Calculated properties

formula  space group  system  theory  volume per atom [Å³ per atom]  experiment
BiLi2S4Sb  Pmma, No. 51  2/2 SL  revTPSS  20.6  -
AsGeMgP  P-4, No. 81  2/2 SL  PBE  24.3  -
ordered Hf0.5Ti0.5SeTe0.5S0.5  P3m1, No. 156  1/1 SL  LDA  22.5  -
CeLaSSeTa2  P4mm, No. 99  1/1 SL  PBE  25.2  -
sodium oxide  Fm-3m, No. 225  -  PBE+D3  13.9  volume 14.25 Å³/atom (diffraction)
AgCuNiSn  Pm, No. 6  2/2 SL  PBE  16.0  -
ordered KCl0.5I0.5  R-3m, No. 166  -  PBE  38.9  -
AlInMnNi  P4mm, No. 99  1/1 SL  PET-OMat-S (machine-learned potential)  14.4  -
AgMo2Ni  Pmm2, No. 25  -  PBE  14.9  -
ordered Y3Al0.5Ga0.5C  Fm-3m, No. 225  1/1 SL  r2SCAN  23.1  -
CdMg3Se2S2  Cm  1 + 1 superlattice  PET-MAD-S 1.6+D3(BJ) (machine-learned potential)  24.7  -
ordered MgSe0.5S0.5  P4/mmm, No. 123  1/1 SL  PBE  19.9  -
Fe2NiPt  P4/mmm, No. 123  -  EAM (force field)  11.7  -
AgNaO  P4/mmm, No. 123  2/2 SL  PBE+D3  14.8  AgNaO (I-4m2): volume 17.37 Å³/atom (diffraction)
Al2HfSb2V  F222, No. 22  -  MACE-MPA-0 (machine-learned potential)  19.2  -
As2BaPd2  C2/m, No. 12  -  PBEsol  20.8  -